DFT results

Within mBEEF, CsAlMo2O8 (P-3m1) is found to have an atomic volume of 18.6 Å3/atom. Measurements on it find a volume of 17.87 Å³/atom (diffraction).
Within HSE06+D3(BJ), ZrSnPtS6 (P3m1) is found to have an atomic volume of 20.1 Å3/atom.
AuLi₂PSe₄ (I4̄2m) was studied in DFT-HSE06, where its atomic volume equals 23.0 Å3/atom.
Na2TeBr4I2 (I4/m) was studied in DFT-PBEsol, where its atomic volume equals 35.4 Å3/atom.
Within DFT-PBEsol, CaPbZr₂O₆ (Imm2) is found to have an atomic volume of 13.4 Å3/atom.
SrAuSi2P3 (P21/m) was studied in HISS, where its atomic volume equals 22.3 Å3/atom.
NbOsP (F4̄3m) was studied in GAM, where its atomic volume equals 16.3 Å3/atom.
L12 NiAu₃ (Pm3̄m) was studied in vdW-DF-C09, where its atomic volume equals 15.5 Å3/atom.
CdHgC₄N₄S₄ (I4̄) was studied in r2SCAN+SOC, where its atomic volume equals 20.5 Å3/atom.
InBiO₃ (R3̄) was studied in PET-OMat-S (machine-learned potential), where its atomic volume equals 15.0 Å3/atom. Experimentally, InBiO3 (Pna21) has a volume of 13.99 Å³/atom (diffraction).
In₂SnS (I4̄2d) was studied in DFT-PBEsol, where its atomic volume equals 30.5 Å3/atom.
NiSi2 (Fm-3m) was studied in DFT-HSE06, where its atomic volume equals 13.0 Å3/atom. In experiments on it, the volume is 13.17 Å³/atom (diffraction).
CdI2-type hafnium diselenide (P = 3 GPa) was studied in rev-vdW-DF2, where its atomic volume equals 23.1 Å3/atom.
Within DFT-r2SCAN, Sr2ZnAsSb (P21/m) is found to have an atomic volume of 31.3 Å3/atom.
Ag₄Pd₄Ge (I4/mmm) was studied in rev-vdW-DF2, where its atomic volume equals 15.9 Å3/atom.
Within HISS, anti-ReO3 copper(I) nitride (+0.75% (001) biaxial strain) is found to have an atomic volume of 14.0 Å3/atom. When unstrained Cu3N (Pm-3m) is measured, the volume is 13.87 Å³/atom (diffraction).